DFT results

DFT-PBEsol gives Be$_{4}$Na$_{4}$AsP$_{3}$ in #107 (pressure: 3 GPa) a volume of 15.1 Å³ per atom. rev-vdW-DF2 gives Ga$_{2}$In$_{2}$As$_{3}$Sb in #156 a volume of 27.8 Å³ per atom. r²SCAN-L predicts that ScAlN$_{2}$ in #12 (under biaxial strain of -1.5% in the (100) plane) has a volume of 9.7 Å³ per atom. r²SCAN+SOC predicts that Ge3Sn6C in R3m has a volume of 27.5 Å³ per atom. HISS+SOC gives Nb$_{6}$CN$_{2}$ in #162 a volume of 13.3 Å³ per atom. Tersoff (force field) predicts that GeSi$_{4}$ in #119 (pressure: 1.5 GPa) has a volume of 20.2 Å³ per atom. DFT-PBEsol predicts that ScSbCr2O6 in R3 (remark: not the ground state) has a volume of 10.9 Å³ per atom. DFT-r2SCAN gives GaCu$_{2}$Pd in #123 a volume of 13.0 Å³ per atom. PET-OMAD-S (machine-learned potential) predicts that AlCuMg in #74 (pressure: 5 GPa) has a volume of 14.6 Å³ per atom. DFT-r2SCAN gives Zr3Ti3Ge2Si in P-62m a volume of 17.9 Å³ per atom. DFT-PBEsol predicts that AgYCaSSe$_{2}$ in #63 has a volume of 22.4 Å³ per atom. r²SCAN+rVV10 gives Pb$_{3}$S$_{2}$Se in #15 (under biaxial strain of -0.8% in the (001) plane) a volume of 26.9 Å³ per atom. HISS gives Au$_{3}$Ta in #123 a volume of 17.4 Å³ per atom. DFT (LDA) gives InAl3Se4 in P63mc (at 4.5 GPa) a volume of 22.5 Å³ per atom. WC predicts that wolframite-type VInO$_{4}$ (pressure: 3 GPa) has a volume of 10.9 Å³ per atom. When VInO4 (Cmcm) at ambient pressure is measured, the volume is 13.53 Å³/atom (diffraction). DFT (LDA) predicts that α-Ti has a volume of 16.1 Å³ per atom. In the lab, it shows a volume of 17.64 Å³/atom (diffraction).